We ran HSE06 on LiAg$_{2}$SO$_{4}$F (space group P$\bar{4}$2m, no. 111) and found that its theoretical VBM–CBM gap is 2.98 eV. When Ca$_{2}$TaNO$_{3}$ (space group Cmcm, no. 63) (at the lattice parameters of Sr$_{2}$TaNO$_{3}$) is calculated with evGW0@PBEsol, the theoretical VBM–CBM gap is 2.07 eV. We ran WC on CsCl-type CaO (remark: doubtful: it includes the strain energy of another functional's geometry) and found that its energy relative to the rock-salt phase is 460.8 meV per atom. When TaNbPd2 (space group P4mm) (on the lattice of TaVPd2) is calculated with HSE06 (remark: without LO-TO splitting), the ω$_{max}$(Γ) is 256 1/cm. When Cu3BiS4 (space group I-42m) is calculated with HSE06, the theoretical VBM–CBM gap is 0.00 eV. We ran PBEsol on HfPdNi$_{2}$Ge$_{2}$ (space group P4mm, no. 99) (ε$_{biax}$ = +2% in the (001) plane) (remark: doubtful) and found that its c-axis Drude plasma frequency is 2.886 eV. When BaS$_{2}$ (space group I4/mcm, no. 140) (ε$_{biax}$ = +1.5% in the (001) plane) is calculated with HSE06, the theoretical VBM–CBM gap is 2.40 eV. Experiment gives BaS2 (C2/c) a band gap of 2.72 eV (nanostructure, diffuse reflectance). We ran PET-OMAD-S (machine-learned potential) on BeHg3S4 (space group P-43m) and found that its lattice thermal conductivity at 300 K, averaged over x, y and z is 1.163 W/mK and its Tr(κ$_{L}$)/3 at 300 K with zero isotopic mass variance is 1.164 W/mK. We ran PBEsol on Cd$_{2}$ZnF$_{6}$ (space group P$\bar{3}$m1, no. 164) and found that its lowest zone-center optical phonon frequency (negative if imaginary) is -157.4 1/cm, its mean electronic dielectric constant ε$_{∞}$ is 3.214, its long-wavelength index of refraction (isotropic average) is 1.793 and its extraordinary minus ordinary refractive index is 0.037. When TaWMo$_{2}$Si$_{8}$ (space group Pmmm, no. 47) is calculated with PET-OMat-S (machine-learned potential), the G$_{Hill}$ is 154.2 GPa, the isotropic Young's modulus in the Voigt–Reuss–Hill (VRH) scheme is 367.5 GPa, the Poisson's ratio (Hill) is 0.192, the longitudinal wave speed c$_{L}$ in a polycrystal is 7.205 km s⁻¹, the polycrystalline transverse sound velocity is 4.450 km s⁻¹ and the elastic Debye temperature θ$_{D}$ is 608.0 K. When ordered Ge$_{0.75}$Si$_{0.25}$ (space group P$\bar{4}$m2, no. 115) (-1.5% strain applied along the [001] axis) is calculated with r²SCAN, the V/N is 21.9 Å3/atom. When BaSiCl6 (space group Fm-3m) is calculated with rSCAN, the theoretical VBM–CBM gap is 3.47 eV.